First-principles data

Formula & Space group & lab value & Functional & Result \\
\hline
Th2COF2 & P-4m2 & - & HSE & theoretical E_g (direct) 2.80 eV; D_calc 9.04 g/cm3; energy relative to competing phases -9 meV/atom \\
tetragonal potassium trifluorochromate(II) & - & KCrF3 (C2/m): ordered moment 3.34 μB (for Cr, at 10 K, by neutron diffraction, on a polycrystal) & r²SCAN+rVV10 & maximum atomic magnetic moment μ_max 3.08 μB; spontaneous magnetization 0.00 T; energy gain of the FM state over the most stable alternative spin configuration -5 meV per magnetic atom \\